1. O9 Sc4 Sr3 in No. 146, (10-17) surface plane: DFT (r2SCAN) surface energy per unit area 1.21 J/m²
2. Y4CuS3 in Cmmm: hybrid DFT (HSE06) (remark: without scattering by electrons; metallic, and in good metals electrons carry most of the heat; the lattice part leaves out scattering by electrons, so may be too high) a-axis lattice thermal conductivity at 300 K (BTE, HSE06) 13.13 W/mK, κL along b at 300 K (BTE, HSE06) 13.06 W/mK, component of the lattice thermal conductivity tensor along c at 300 K (DFT-HSE06, BTE) 13.65 W/mK, directionally averaged lattice thermal conductivity κL of the isotopically pure crystal at 300 K from the HSE06 phonon BTE 13.37 W/mK, lattice thermal conductivity along the most conductive direction at 300 K from the Boltzmann transport equation with HSE06 13.65 W/mK
3. Sr3CaO4 in Pm-3m: PBEsol, with HSE06's band energies acoustic-mode share of the resistance to electron transport, to the nearest 5 percent 0.00 %, momentum relaxation time τm of electrons 9 fs, μn from full matrix elements, maximum over axes 27 cm² V⁻¹ s⁻¹, magnitude of the Seebeck coefficient at an electron concentration of 10¹⁸ cm⁻³ in that model 470 μV/K, n-type density-of-states effective mass from HSE06 bands 1.21 m_e, n-type weighted mobility μn(md*/m0)^(3/2) 36 cm² V⁻¹ s⁻¹
4. C1 In1 Tb3 in No. 221: DFT (r2SCAN) mean atomic volume 24.1 Å^3/atom
5. MgAg4In in C2/m: DFT (r2SCAN) density 8.68 g/cm³, energy above the convex hull of competing phases 7 meV per atom, cohesive energy per atom 2.70 eV per atom, density of states at the Fermi level 0.25 per eV per atom
6. Ca3 Li1 Ni1 in No. 11: DFT (r2SCAN) ΔEf -0.02 eV per atom
7. Na5 O6 Re1 in No. 12: DFT (r2SCAN) mean atomic volume 11.8 Å^3/atom [expt.: volume 10.83 Å³/atom (diffraction)]
8. Bi1 Rh1 Te1 in No. 29, temperature: 300: r2SCAN+rVV10 (remark: without scattering by electrons) phonon thermal conductivity κph in the direction where it is highest, from the Boltzmann equation with r2SCAN at 300 K 10.86 W/mK, lattice contribution to the thermal conductivity at 300 K (directional average, single isotope per element, r2SCAN + BTE) 10.66 W/mK, κL along a at 300 K (BTE, r2SCAN) 10.53 W/mK, component of the lattice thermal conductivity tensor along b at 300 K (DFT-r2SCAN, BTE) 10.12 W/mK, κL,c(300 K) from DFT (r2SCAN) + phonon BTE 10.86 W/mK
9. Ge2 Zr3 in No. 127, (221) surface plane: DFT (r2SCAN) surface energy per unit area 1.85 J/m²
10. Bi3 Gd5 in No. 193: DFT (r2SCAN) B0 57 GPa
11. Sc3Se3S in I4132, (110) surface: DFT (r2SCAN) work function 4.52 eV
12. CaLu2O4 in Cmcm: PBE0 net spin moment 0.00 μB per atom
13. K2 S2 Zn1 in No. 72: hybrid DFT (HSE06) net spin moment 0.00 μB per atom
14. Mn2 Rh1 in No. 139: DFT (r2SCAN) G 72 GPa, E 184 GPa
15. O1 P1 Y1 Zn1 in No. 166: r2SCAN+rVV10 mean atomic volume 16.3 Å^3/atom
16. Be1 S5 Zn4 in No. 82: hybrid DFT (HSE06) mean atomic volume 18.7 Å^3/atom